Simulation summary

1. NdPO4 (P21/c): r²SCAN0 isotropic shear modulus 65.7 GPa, isotropic Young's modulus 169 GPa, isotropic Poisson's ratio 0.286, C11 284 GPa, C12 74.9 GPa, C13 78.7 GPa; vs lab value: shear modulus 63 GPa (polycrystal), Young's modulus 164 GPa (polycrystal)
2. orthorhombic LiCsSO₄ (Pnma): PBE+D3 formation enthalpy -2.0 eV/atom
3. cotunnite (PbCl2) (Pnma): vdW-DF-cx formation enthalpy -1.3 eV/atom; vs lab value: formation enthalpy -359.6 kJ/mol (PbCl2 structure)
4. alabandite (MnS): revPBE formation enthalpy -0.6 eV/atom; vs lab value: formation enthalpy -207.1 kJ/mol (298 K, HF solution calorimetry)